Computed values

monoclinic Li3FeH7 [No. 8]
functional: r2SCAN with spin–orbit coupling
r2SCAN gap with the coupling: 2.55 eV

rhombohedral RbLiTlBi [No. 160]
functional: r2SCAN with spin–orbit coupling
r2SCAN gap with the coupling: 0.00 eV

rhombohedral Cs6PoO6 [No. 148]
functional: r2SCAN with spin–orbit coupling
r2SCAN gap with the coupling: 1.80 eV

tetragonal Rb4PoSe [No. 123]
functional: r2SCAN with spin–orbit coupling
r2SCAN gap with the coupling: 1.43 eV

trigonal Hg3GeO2F6 [No. 164]
functional: r2SCAN with spin–orbit coupling
r2SCAN gap with the coupling: 2.33 eV

orthorhombic Ca3BiP [No. 59]
functional: r2SCAN with spin–orbit coupling
r2SCAN gap with the coupling: 0.67 eV

triclinic CsSb2S4 [No. 2]
functional: r2SCAN with spin–orbit coupling
r2SCAN gap with the coupling: 1.46 eV
expt.: optical gap 2.05 eV (at an unstated temperature)

triclinic Rb4SnO4 [No. 2]
functional: r2SCAN with spin–orbit coupling
r2SCAN gap with the coupling: 2.82 eV

triclinic C7H3Cl2NO [No. 2]
functional: r2SCAN with spin–orbit coupling
r2SCAN gap with the coupling: 3.28 eV

orthorhombic CsCuSc2S4 [No. 63]
functional: r2SCAN with spin–orbit coupling
r2SCAN gap with the coupling: 1.10 eV

monoclinic NaLi2ScBr6 [No. 5]
functional: r2SCAN with spin–orbit coupling
r2SCAN gap with the coupling: 3.46 eV

orthorhombic Cs2Li2ZrTe4 [No. 21]
functional: r2SCAN with spin–orbit coupling
r2SCAN gap with the coupling: 1.96 eV